{"formula": "perovskite NaMgF₃", "sg": "Pnma, no. 62", "xc": "LDA", "C33 [GPa]": 134, "C44 [GPa]": 40.6, "C66 [GPa]": 48.0}
{"formula": "perovskite LaInO₃", "case": "geometry: r2SCAN", "xc": "evGW0", "calculated minimum vertical gap between the valence and conduction bands [eV]": 4.92}
{"formula": "AlTi4N3", "sg": "P63/mmc", "xc": "BEEF-vdW", "remark": "the same as without the splitting, since it is a metal in BEEF-vdW", "highest zone-center phonon frequency with LO-TO splitting [cm⁻¹]": 591}
{"formula": "A15 Mo3Ga", "sg": "Pm-3n", "xc": "HSEsol", "E_f [eV per atom]": -0.20, "experiment": "formation enthalpy -66.4 kJ/mol (powder, high-temperature direct synthesis calorimetry)"}
{"formula": "BaZnF₄", "sg": "Cmc2₁, no. 36", "xc": "HSEsol", "remark": "of the electrons alone, at long wavelengths", "RI": 1.53, "linear birefringence": 0.0318, "experiment": "refractive index 1.4967 (at 589 nm, least principal value)"}
{"formula": "AlB2-type HfB₂", "sg": "P6/mmm, no. 191", "xc": "rev-vdW-DF2", "a [Å]": 3.136, "cell length c [Å]": 3.483, "experiment": "a = 3.142, c = 3.476 Å"}
{"formula": "Eu₃In₂P₄", "sg": "Pnnm, no. 58", "xc": "RPBE", "magnetic moment per atom [μ_B/atom]": 2.33}
{"formula": "Zn₃As₂", "sg": "P4₂/nmc, no. 137", "xc": "revPBE+D3", "V/N [A^3/atom]": 19.6, "experiment": "volume 20.33 Å³/atom (diffraction)"}
{"formula": "PdCrO2", "sg": "R-3m", "xc": "SCAN", "G_iso [GPa]": 76.9, "Young's modulus of a randomly oriented polycrystal [GPa]": 204, "ν (polycrystalline)": 0.326, "C11 [GPa]": 266, "C12 [GPa]": 108, "C13 [GPa]": 140}
{"formula": "β-PbF₂", "xc": "r²SCAN", "cohesive energy (Ec) [eV per atom]": 4.06, "experiment": "PbF2 (PbCl2 type, Pnma): cohesive energy 3.53 eV per atom"}
{"formula": "Ba₂GdInTe₅", "sg": "Cmc2₁, no. 36", "xc": "HSEsol", "V/N [A^3/atom]": 35.5, "experiment": "volume 35.32 Å³/atom (153 K, diffraction)"}
{"formula": "cubic Sc2O3", "sg": "Ia-3", "case": "on the r2SCAN+D4 structure", "xc": "r²SCAN", "remark": "of the electrons alone, at long wavelengths", "RI": 2.06, "linear birefringence": 0.000, "experiment": "refractive index 1.88 (at 550 nm)"}
{"formula": "rock-salt AgBr", "sg": "Fm-3m, no. 225", "xc": "revTPSS", "C33 [GPa]": 69.4, "C44 [GPa]": 4.5, "C66 [GPa]": 4.5, "experiment": "C44 7.2 GPa (single crystal, 293 K, ultrasonic)"}
{"formula": "HfAg", "sg": "P4/nmm, no. 129", "xc": "r2SCAN0", "V/N [A^3/atom]": 19.4}
{"formula": "Fe₃Si", "sg": "Fm-3m, no. 225", "xc": "RPBE", "bulk modulus B0 [GPa]": 202}
{"formula": "Heusler Co₂TiSi", "xc": "OFR2", "E_f [eV per atom]": -0.71, "experiment": "formation enthalpy -245.6 kJ/mol (powder, 298 K, high-temperature direct synthesis calorimetry)"}
{"formula": "C16 Zr₂Ni", "sg": "I4/mcm, no. 140", "xc": "PBE+D3", "G_iso [GPa]": 24.4, "Young's modulus of a randomly oriented polycrystal [GPa]": 68.8, "ν (polycrystalline)": 0.411, "C11 [GPa]": 176, "C12 [GPa]": 131, "C13 [GPa]": 92.9, "experiment": "C11 154.77 GPa (single crystal, 293 K), C12 128.2 GPa (single crystal, 293 K), C13 85.7 GPa (single crystal, 293 K); Zr2Ni (I4/mcm): Young's modulus 76.82 GPa (polycrystal, film, nanoindentation)"}
{"formula": "KSb", "sg": "P2₁/c, no. 14", "xc": "PBE0", "calculated electronic band gap [eV]": 1.83, "experiment": "band gap 0.9 eV"}
{"formula": "diamond-cubic Ge", "sg": "Fd-3m", "xc": "vdW-DF2", "Γ-point TO mode frequency [cm⁻¹]": 239, "long-wavelength LO phonon frequency ωLO [cm⁻¹]": 239, "experiment": "zone-centre TO phonon 301 cm⁻¹ (zone-centre optical phonon), zone-centre LO phonon 303 cm⁻¹ (298 K)"}
{"formula": "zircon-type YCrO₄", "xc": "BEEF-vdW", "a [Å]": 7.201, "cell length c [Å]": 6.310, "experiment": "a = 7.089, c = 6.281 Å (zircon, 300 K, powder XRD)"}
{"formula": "tetragonal rutile SnO₂", "xc": "r2SCAN, corrected for spin-orbit coupling", "calculated minimum vertical gap between the valence and conduction bands [eV]": 1.77, "experiment": "band gap 3.6 eV (n-type)"}
{"formula": "NaCl-type NaI", "xc": "OFR2", "Γ-point TO mode frequency [cm⁻¹]": 120, "experiment": "zone-centre TO phonon 116 cm⁻¹ (NaCl type, infrared absorption)"}
{"formula": "perovskite GdScO₃", "xc": "PBE", "electronic dielectric constant": 4.98}
{"formula": "eta-Ti₄Ni₂O", "xc": "r2SCAN+rVV10", "spin magnetic moment of Ti [μB]": 0.40, "spin magnetic moment of Ni [μB]": 0.36}